Ba2Sr2O(O2)3 (P4/m) | DFT-HSE06 | computed bandgap 4.25 eV
Zr8N9 (P63/mmc) | DFT-r2SCAN | ΔEf -1.79 eV/atom
Mn3Ga4 (C2/m), (101) surface | DFT-r2SCAN | surface formation energy 1.14 J m-2
rhombohedral In2SiB6O12 (R-3) | DFT-HSE06 | computed minimum vertical gap between the valence and conduction bands 4.71 eV | computed E_gap with SO coupling 4.54 eV
silver, (111) slab | the study of adsorption in the RPA (on RPBE's orbitals and structures) | RPA energy of atop CO relative to its most stable non-atop site -0.21 eV
hexagonal Y2O2S (P-3m1) | DFT-HSE06 | computed bandgap 4.15 eV; vs experiment: band gap 4.7 eV
orthorhombic La4Ni14Br (Cmmm) | DFT-r2SCAN (remark: the magnetic order is undecided) | largest atom-resolved magnetic moment 0.51 Bohr magnetons | Js 0.12 T | spin polarization ratio at the Fermi energy (absolute value) 37 % | energetic preference for ferromagnetism over the lowest-lying alternative ordering 0.0 meV per magnetic atom
monoclinic NaCu2Mn2V3O12 (C2/c) | DFT-r2SCAN | V/N 12.1 Å³ per atom
orthorhombic RaAg2SnS4 (Ama2) | DFT-r2SCAN | electronic contribution to the dielectric constant from r2SCAN 5.71
tetragonal Re7OsAl8Si8 (I4mm), H interstitial (H_i) | DFT-r2SCAN | binding energy of a single interstitial H atom -1.56 eV | change in cell volume induced by one extra hydrogen atom 4.9 Å³ | total magnetic moment of the cell with one extra H atom relative to the pristine cell 0.00 Bohr magnetons
rhombohedral Al3V3O8 (R-3m) | DFT-r2SCAN | computed bandgap 0.11 eV
orthorhombic Ru3Si (Pnma) | DFT-r2SCAN | computed bandgap 0.00 eV
tetragonal Lu3Mg2GaGe2O12 (I4_1/a), (101) slab | DFT-r2SCAN (remark: may be polar) | surface formation energy 1.64 J m-2
tetragonal Ta7Nb2Bi2 (I4/mmm) | DFT-r2SCAN | ΔEf -0.01 eV/atom
orthorhombic MgRhCd (Cmcm) | DFT (LDA) | B0 119 GPa
rhombohedral Pt2B (R3m) | DFT-r2SCAN | magnetization M 0.00 Bohr magnetons per atom
triclinic MgMn4Ta4Nb4O24 (P1) | DFT-HSE06 | magnetization M 0.00 Bohr magnetons per atom
SmCoGe2 (Cmcm), (130) surface, no spin | DFT-r2SCAN | surface formation energy 1.37 J m-2
hexagonal ScAl3C3 (P6_3/mmc) | DD-RSH-CAM | computed energy by which the lowest direct gap exceeds the band gap with the DD-RSH-CAM functional 1.57 eV
tetragonal Fe3AlSi2 (P4/mmm), (102) slab, spin-unpolarized | DFT-r2SCAN | electron work function 4.48 eV
bixbyite vanadium(III) oxide | DFT-HSE06 | computed minimum vertical gap between the valence and conduction bands 2.22 eV | volumetric mass density 4.83 g cm⁻³ | formation energy with respect to competing phases -74 meV per atom; vs experiment: V2O3 (C2/c): band gap 0.6 eV (at an unstated temperature); V2O3 (R-3c): density 4.87 g/cm³ (293 K)
trigonal Zr30In5BBi18 (P-31m) | DFT-r2SCAN | V/N 22.9 Å³ per atom
Cs10LaIr9O30 (R-3m) | DFT-r2SCAN | magnetization M 0.00 Bohr magnetons per atom
AgBe4VO7 (P63mc) | DFT-r2SCAN | ΔEf -2.46 eV/atom
monoclinic ScTa40Sb8Se8 (C2) | DFT-r2SCAN | B0 82 GPa
Cu3Au-type ScIr3 | DFT-r2SCAN | average energy of a set of vacancies 2.00 eV
tetragonal tin diselenide (I-42d) | r2SCAN+rVV10 | ΔEf -0.38 eV/atom; vs experiment: SnSe2 (P-3m1): formation enthalpy -124.7 kJ/mol (298 K)
Tl4Ru4O13 (R-3m) | DFT-r2SCAN | shear modulus G 82 GPa | tensile modulus 208 GPa
monoclinic ordered Cs0.5Rb0.5CO2 (P2_1/c), (021) slab | r2SCAN+rVV10 (remark: perhaps lowered by a distortion) | surface formation energy 0.33 J m-2
triclinic Mn3PdO8·4H2O (P-1), (001) slab | r2SCAN+rVV10 | depth of the valence band maximum below the vacuum level in semilocal DFT 7.88 eV | CBM depth below vacuum (semi-local functional) 6.30 eV
Zn7Al22O40 (P1) | DFT-r2SCAN | tensile modulus 277 GPa
triclinic CaAl2SiO6 (P-1) | DFT-r2SCAN | B0 144 GPa